DFT results

At the LAK level, Ba2 O6 Pb1 Ti1 (Fm-3m) shows a V/N of 15 A^3/atom.
At the DFT-PBEsol level, Pt3Ni3GeSi5 (Pm) shows a V/N of 13 A^3/atom.
At the CHGNet 0.3.0 (machine-learned potential) level, aluminum orthoniobate (P-4m2) shows a V/N of 10 A^3/atom.
At the DFT-PBEsol level, Al1 As4 B1 Ga2 (P3m1) shows a V/N of 20 A^3/atom.
At the DFT-PBE level, Al1 Co4 Fe2 In1 (R-3m) (+2.4% isotropic strain within the (0001) plane) shows a V/N of 13 A^3/atom.
At the DFT-PBEsol level, 2H delafossite silver aluminium oxide (+0.5% isotropic strain within the (0001) plane) shows a V/N of 11 A^3/atom. Experiment gives unstrained AgAlO2 (P63/mmc) a volume of 11.09 Å³/atom (diffraction).
According to PET-OMat-S (machine-learned potential), pyrite iridium(IV) oxide (-1% isotropic strain within the (111) plane) has a V/N of 10 A^3/atom. As measured, unstrained IrO2 (P42/mnm) has a volume of 10.68 Å³/atom (diffraction).
At the PBE+D3(BJ) level, Ta3NbS8 (Pmm2) shows a V/N of 18 A^3/atom.
At the DFT-PBE level, Cd2 Te3 Zn1 (P3m1) (P3m1 chemical order, 33% hetero-pairs) shows a V/N of 34 A^3/atom.
According to MACE-MPA-0 (machine-learned potential), Cd1 Hg1 Te2 (P4/mmm) has a V/N of 29 A^3/atom.
According to rigid-ion Morse (force field), titanium(IV) oxide (P3221) (-1.5% isotropic strain within the (0001) plane) has a V/N of 19 A^3/atom. In experiments on unstrained TiO2 (P42/mnm), the volume is 10.39 Å³/atom (diffraction).
At the DFT-PBE level, N3 Nb2 Ti1 (C2/m) (ordered, space group Immm) shows a V/N of 10 A^3/atom.
At the EAM (force field) level, AgCu11Al4 (P-4m2) (at 9 GPa) shows a V/N of 12 A^3/atom.
According to DFT (LDA), cubic perovskite SrVO3 (spin-unpolarized) has a V/N of 11 A^3/atom. As measured, SrVO3 (Pm-3m) has a volume of 11.35 Å³/atom (diffraction).
At the DFT-PBEsol level, WMoSi4 (P2) (+0.8% biaxial strain in the (010) plane) shows a V/N of 13 A^3/atom.
At the PET-OMat-S (machine-learned potential) level, lead zirconate titanate 50/50 (P4mm) (under 2.5 GPa pressure) shows a V/N of 14 A^3/atom.
According to PET-MAD-S 1.6 (machine-learned potential), Pb1 Sn2 Te3 (P-3m1) has a V/N of 33 A^3/atom.
According to SevenNet-l3i5 (machine-learned potential), WNbVSi6 (P2) has a V/N of 14 A^3/atom.
At the SevenNet-l3i5+D3(BJ) (machine-learned potential) level, Al1 Ga2 N3 (P3m1) (+0.75% isotropic strain within the (0001) plane) shows a V/N of 11 A^3/atom.
At the LDA+U level, Li2 O4 Pb1 Ti1 (I-4m2) (under 6 GPa pressure) shows a V/N of 12 A^3/atom.
According to PET-OMAD-S (machine-learned potential), InBN2 (P3m1) (at 4 GPa) has a V/N of 10 A^3/atom.
According to PET-OMAD-S (machine-learned potential), C15 HfV2 (Fd-3m) has a V/N of 16 A^3/atom. Measurements on HfV2 (Fd-3m) find a volume of 16.54 Å³/atom (diffraction).
According to MACE-MPA-0+D3(BJ) (machine-learned potential), La1 Mg1 O4 Sc1 (I4mm) (under 4 GPa pressure) has a V/N of 12 A^3/atom.
At the DFT-r2SCAN level, Al2 La1 O6 Sc1 (I-42m) (under 1.5 GPa pressure) shows a V/N of 10 A^3/atom.
At the PET-MAD-S 1.6+D3(BJ) (machine-learned potential) level, InGaSe2 (P63mc) shows a V/N of 27 A^3/atom.
At the MACE-MPA-0 (machine-learned potential) level, N7 Nb1 Ti2 Zr4 (R-3m) (-1% isotropic strain within the (0001) plane) shows a V/N of 11 A^3/atom.
According to PET-OMat-S (machine-learned potential), ZnCo2Te4 (Fd-3m) has a V/N of 24 A^3/atom.
According to DFT-PBE, Pb2SSe (R-3m) has a V/N of 28 A^3/atom.
According to rigid-ion Morse (force field), Ni4 O8 Si1 Ti1 (F-43m) (ε_[001] = +1.6%, uniaxial) has a V/N of 10 A^3/atom.
At the DFT-PBEsol level, Co4 Mo1 Zr1 (F-43m) shows a V/N of 12 A^3/atom.
At the DFT-PBE level, In2Ga3Sb5 (R3m) shows a V/N of 33 A^3/atom.
At the PET-MAD-S 1.6 (machine-learned potential) level, barium monogermanide (Cmcm) shows a V/N of 33 A^3/atom. In experiments on it, the volume is 32.45 Å³/atom (diffraction).